Crystal & Space group & Case & Method & Result & expt. \\
\hline
Sr2AgIn3 & P3m1 & (01-12) surface & r2SCAN meta-GGA & surface energy γ 0.52 J/m^2 & - \\
scheelite-type zirconium orthogermanate & - & - & PBE0 & theoretical band-gap energy 6.59 eV & - \\
Ruddlesden-Popper Sr2TiO4 & I4/mmm & temperature: 300 & HSE06 hybrid DFT & largest eigenvalue of the κ$_l$ tensor at 300 K (HSE06 + BTE) 6.25 W/m-K; average isotopically pure lattice thermal conductivity at 300 K (BTE, HSE06) 5.74 W/m-K; four-phonon scattering fraction for heat-carrying phonons at 300 K (BTE, HSE06) 11.6 %; κ-weighted median phonon MFP (HSE06, BTE, 300 K) 8.0 nm; κ$_L$ along a at 300 K (HSE06, BTE) 6.25 W/m-K; HSE06-BTE κ$_l$ ∥ b at 300 K 6.25 W/m-K & Sr2TiO4 (I4/mmm): thermal conductivity 2.9 W/(m K) (film, 200 nm, along c, 295 K, time-domain thermoreflectance) \\
Pd20Te7 & R-3 & - & r2SCAN meta-GGA & magnetic moment 0.00 μB/atom & - \\
GaNa$_6$Nb$_3$O$_{24}$Si$_6$ & P1 & ($\bar{1}$11) slab & r2SCAN meta-GGA & surface energy γ 0.95 J/m^2 & - \\
Co24Pt5 & I-43m & - & r2SCAN meta-GGA & G 68 GPa; E-modulus 185 GPa & - \\
As$_4$HgSi$_2$Zn & I$\bar{4}$ & - & r2SCAN+rVV10 & ρ 5.75 g/cm³; E$_{hull}$ (compound itself excluded from the hull) 28 meV atom⁻¹; cohesive energy (E$_{coh}$) 3.18 eV atom⁻¹ & - \\
RbPO2F2 & Pnma & - & DFT (PBEsol) & bulk elastic modulus 14 GPa & - \\
half-Heusler BiNiY & - & - & r2SCAN meta-GGA & G 55 GPa; E-modulus 136 GPa & - \\
Al$_3$CrMg$_2$S$_8$ & R$\bar{3}$m & - & r2SCAN meta-GGA & mean atomic volume 18.8 Å³ per atom & - \\
D019 Cd$_3$Mg & P6$_3$/mmc & - & r2SCAN meta-GGA & formation enthalpy -0.06 eV atom⁻¹ & formation enthalpy -20.8 kJ/mol for Cd3Mg (298 K) \\
Zr3In & Pm-3m & - & isotropic Eliashberg theory in PBEsol & isotropic Migdal–Eliashberg critical temperature 0.2 K & - \\
AuBaSb & P6$_3$/mmc & gap: HSE06, wavelength: 365, period: 100, width: 30, height: 150 & PBEsol, with independent particles & thin-film refractive index (n) at λ = 365 nm 2.51; film k at 365 nm 1.98 & - \\
wurtzite magnesium selenide & - & - & a fit to the RPA's screening (on r2SCAN's bands) & range-separation parameter 1.14 Å⁻¹ & - \\
TmRu2Ge2 & I4/mmm & - & phonons alone in r2SCAN, at 300 K & electron λ$_{mfp}$ (300 K, r2SCAN) 6.7 nm & - \\
chalcopyrite silver aluminium diselenide & - & temperature: 300 & HSE06 hybrid DFT & largest eigenvalue of the κ$_l$ tensor at 300 K (HSE06 + BTE) 1.23 W/m-K; average isotopically pure lattice thermal conductivity at 300 K (BTE, HSE06) 1.17 W/m-K; four-phonon scattering fraction for heat-carrying phonons at 300 K (BTE, HSE06) 26.6 %; κ-weighted median phonon MFP (HSE06, BTE, 300 K) 33.3 nm; κ$_L$ along a at 300 K (HSE06, BTE) 1.23 W/m-K; HSE06-BTE κ$_l$ ∥ b at 300 K 1.23 W/m-K & - \\
MnNa$_2$S$_4$Sn & C2 & - & r2SCAN+rVV10 & largest local moment 4.19 μB; magnetization 0.00 T; energy change from FM to the most stable non-FM ordering -17 meV per magnetic atom & - \\
Cl$_2$KO$_4$Sb$_3$ & Amm2 & - & r2SCAN+rVV10 & highest principal lattice thermal conductivity (LTC) at 300 K from an r2SCAN phonon BTE calculation 3.38 W/m-K & - \\
2H-tungsten(IV) sulfide & P6$_3$/mmc & - & r2SCAN+rVV10 & mean atomic volume 18.1 Å³ per atom & volume 17.68 Å³/atom (diffraction) \\
B$_4$O$_{11}$Sc$_2$Sr$_2$ & P$\bar{1}$ & - & r2SCAN0 & theoretical band-gap energy 7.66 eV & - \\
silicon diphosphate & P6$_3$/m & (10$\bar{1}$0) slab & r2SCAN meta-GGA & surface energy γ 0.99 J/m^2 & - \\
RuSi2 & Cmce & - & DFT (PBEsol) & magnetic moment 0.00 μB/atom & - \\
Cu$_2$KS$_4$Ta & Ama2 & - & r2SCAN meta-GGA & magnetic moment 0.00 μB/atom & - \\
CdS$_2$Zn & P$\bar{4}$m2 & - & r2SCAN meta-GGA & ρ 4.51 g/cm³; E$_{hull}$ (compound itself excluded from the hull) 19 meV atom⁻¹; cohesive energy (E$_{coh}$) 2.98 eV atom⁻¹ & - \\